Calculations on GaMgNSc2 [P4/mmm] with r2SCAN yield a mean Bader charge (Sc) of 1.55 e, a mean Bader charge (Mg) of 1.61 e, a mean Bader charge (Ga) of -2.51 e and a mean Bader charge (N) of -2.19 e.

Calculations on Ge2ScZr [P2/c] with r2SCAN yield an electrons per atom (filled shells, Sc 3d) of 2.0, a band centre from the Fermi level (filled shells, Sc 3d) of -1.89 eV, an electrons per atom (filled shells, Zr 4d) of 3.2, a band centre from the Fermi level (filled shells, Zr 4d) of -2.15 eV, an electrons per atom (filled shells, Ge 4s) of 1.3 and a band centre from the Fermi level (filled shells, Ge 4s) of -9.12 eV.

With r2SCAN, we obtain for FeNi6Zn2 [P-62m] a field gradient Vzz (Fe) of -0.51 ×10²¹ V/m², a field gradient's asymmetry (Fe) of 0.00, a field gradient Vzz (Zn) of 4.78 ×10²¹ V/m², a field gradient's asymmetry (Zn) of 0.00, a quadrupole coupling size (Zn) of 14.1 MHz and a highest NQR line (Zn) of 4.23 MHz.

Calculations on C4H4CoN2O6V2 [C2/c] with r2SCAN+rVV10 yield a volume of 11 Å³/atom. Experimentally, it has a volume of 10.98 Å³/atom (293 K, diffraction).

With r2SCAN, we obtain for HfMgMoO6 [P42nm] an energy above hull of 98 meV/atom, a cohesive energy of 6.25 eV/atom, a density of 6.35 g/cm³ and a formation energy with spin-orbit coupling of -2.829 eV/atom.

Calculations on Cs2F6Te [P-3m1] with r2SCAN yield a nearest neighbours (Te–F) of 2.09 Å and a nearest neighbours (Cs–F) of 3.10 Å.

With r2SCAN+rVV10, we obtain for Tl2CeSnTe4 [P2/m] an electrons per atom (filled shells, Sn 5s) of 1.8, a band centre from the Fermi level (filled shells, Sn 5s) of -6.00 eV, an electrons per atom (filled shells, Sn 5p) of 2.0, an electrons per atom (filled shells, Te 5s) of 1.7, a band centre from the Fermi level (filled shells, Te 5s) of -10.62 eV and an electrons per atom (filled shells, Te 5p) of 4.3.

With r2SCAN, we obtain for Ti3Co2Cu [P4/mmm] a bulk modulus of 150 GPa.

With r2SCAN, we obtain for Sr2Pt4AlSi3 [P-4m2] a nearest neighbours (Pt–Si) of 2.47 Å, a nearest neighbours (Pt–Al) of 2.52 Å and a nearest neighbours (Sr–Pt) of 3.27 Å.

With r2SCAN, we obtain for CsCl-type AuMg a bulk modulus of 92 GPa.

With r2SCAN, we obtain for ordered Pd3In0.5Ga0.5 [P4/mmm] an electrons per atom (filled shells, Pd 4d) of 9.3, a band centre from the Fermi level (filled shells, Pd 4d) of -2.60 eV, an electrons per atom (filled shells, In 5s) of 1.1, a band centre from the Fermi level (filled shells, In 5s) of -6.02 eV, an electrons per atom (filled shells, In 5p) of 1.9 and a band centre from the Fermi level (filled shells, In 5p) of -3.62 eV.

Calculations on Br8NOs2 [C2/m] with r2SCAN+rVV10 yield an energy above hull of 23 meV/atom, a cohesive energy of 3.26 eV/atom, a density of 5.31 g/cm³ and a formation energy with spin-orbit coupling of -0.182 eV/atom.

Calculations on Br7Cs2RbTl2 [I4/mmm] with r2SCAN+rVV10 yield a quadrupole coupling size (Rb) of 2.09 MHz, a highest NQR line (Rb) of 1.05 MHz, a field gradient Vzz (Tl) of 0.46 ×10²¹ V/m² and a field gradient's asymmetry (Tl) of 0.00.

Calculations on TiNb2O7 [Cm] with HSE06 yield a calculated least direct gap of 3.80 eV and a calculated band gap with spin-orbit coupling of 3.54 eV.

Calculations on RuIr3 [Pm-3m] with r2SCAN yield a mean Bader charge (Ru) of 0.36 e and a mean Bader charge (Ir) of -0.12 e.

Calculations on Au3Cu2Zn2 [C2/m] with r2SCAN yield an electrons per atom (filled shells, Cu 3d) of 9.8, a band centre from the Fermi level (filled shells, Cu 3d) of -2.90 eV, an electrons per atom (filled shells, Au 5d) of 9.8, a band centre from the Fermi level (filled shells, Au 5d) of -4.82 eV, an electrons per atom (filled shells, Zn 3d) of 10 and a band centre from the Fermi level (filled shells, Zn 3d) of -7.69 eV.

With r2SCAN with spin–orbit coupling, we obtain for C12H12CaN2O8 [P21/c] a valence spin splitting of 0.00 meV, a valence spin splitting coefficient α of 0.00 eV Å, a conduction spin splitting of 0.00 meV and a conduction spin splitting coefficient α of 0.00 eV Å.

With r2SCAN, we obtain for Nd2PbZn5 [Cmcm] an electrons per atom (filled shells, Pb 6p) of 3.4 and a band centre from the Fermi level (filled shells, Pb 6p) of -2.15 eV.

With r2SCAN, we obtain for Hf3Pt2Si3 [Cmcm] a states at the Fermi level per eV per atom of its element (Hf 5d) of 0.58, a states at the Fermi level per eV per atom of its element (Pt 5d) of 0.19 and a states at the Fermi level per eV per atom of its element (Si 3p) of 0.13.

With r2SCAN with spin–orbit coupling, we obtain for Ti4VCo5 [P4/mmm] a magnetic anisotropy constant of -0.095 MJ/m³, a magnetic anisotropy energy of -0.013 meV per magnetic atom and a spin magnetisation of 0.50 T.

Calculations on FeMgO14P4V [P1] with r2SCAN+U shifted to the HSE06 gap yield a refractive index at 589 nm (at 34° from b) of 1.66, a refractive index at 589 nm (at 22° from c) of 1.69 and a refractive index at 589 nm (at 26° from a) of 1.72.

With r2SCAN+rVV10, we obtain for Ga2Te2S [Cc] a mean Bader basin volume (Ga) of 16.0 Å³, a mean Bader basin volume (Te) of 41.2 Å³ and a mean Bader basin volume (S) of 29.1 Å³.

With r2SCAN+U, we obtain for CrInO3 [R-3] a mean spins with what they induce (Cr) of 3 μB.

Calculations on KCeTiO4 [P4/nmm] with r2SCAN+U yield a net magnetic moment of 0.1 μB/atom.

Calculations on As2CaRh [Pnma] with r2SCAN yield a reflectance (450 nm) of 45 %, a reflectance (550 nm) of 48 %, a reflectance (633 nm) of 44 % and a reflectance (650 nm) of 43 %.

With HSE06, we obtain for AgBr6K4 [P4/mnc] a calculated least direct gap of 0.83 eV.

Calculations on Cs2F6Th [Immm] with r2SCAN yield an electron mass (along a) of 1.6 m_e, an electron mass (along c) of 3.1 m_e and an electron mass (along b) of 3.8 m_e.

Calculations on C6H4CaN2O5 [P21/c] with r2SCAN+rVV10 shifted to the HSE06 gap yield a refractive index at long wavelengths of 1.71, an electronic permittivity of 2.94, a refractive index at 589 nm of 1.75, a birefringence at long wavelengths of 0.297, a birefringence at 589 nm of 0.330 and a Abbe number of 27.

Calculations on Zr3MnRu2 [P4/mmm] with r2SCAN yield a resistivity times mean free path along worst axis of 64.0 ×10⁻¹⁶ Ω m².

Calculations on AuCu5Pd12 [C2/m] with r2SCAN yield a resistivity times mean free path along worst axis of 12.7 ×10⁻¹⁶ Ω m².

With r2SCAN+rVV10, we obtain for AgTe6W6 [C2/m] a states at the Fermi level per eV per atom of its element (Ag 4d) of 0.086, a states at the Fermi level per eV per atom of its element (W 5d) of 0.19, a states at the Fermi level per eV per atom of its element (Te 5s) of 0.003 and a states at the Fermi level per eV per atom of its element (Te 5p) of 0.31.

Calculations on Ba3Bi2Sn2 [C2/m] with r2SCAN+rVV10 yield an interband ε2 (0.5 eV) of 23, an interband ε2 (0.75 eV) of 31, an interband ε2 (1 eV) of 22, an interband ε2 (1.25 eV) of 18, an interband ε2 (1.5 eV) of 14 and an interband ε2 (2 eV) of 11.